{"compound": "Si3P4", "space_group": "P63/m", "method": "DFT (r2SCAN)", "calculated E_g (direct) [eV]": 0.210}
{"compound": "C15 Co2Ti", "space_group": "Fd-3m", "method": "DFT (PBE)", "V/N [A^3/atom]": 12.2, "experimental value": "volume 12.55 Å³/atom (diffraction)"}
{"compound": "AlLaO3", "space_group": "I4/mcm", "method": "DFT (PBE)", "remark": "doubtful: it includes the strain energy of another functional's geometry", "total energy with respect to the Pm-3m structure [meV/atom]": -5.94}
{"compound": "AlFeLa2O6", "space_group": "Pmmm", "method": "r2SCAN+rVV10", "calculated band-gap energy [eV]": 0.00}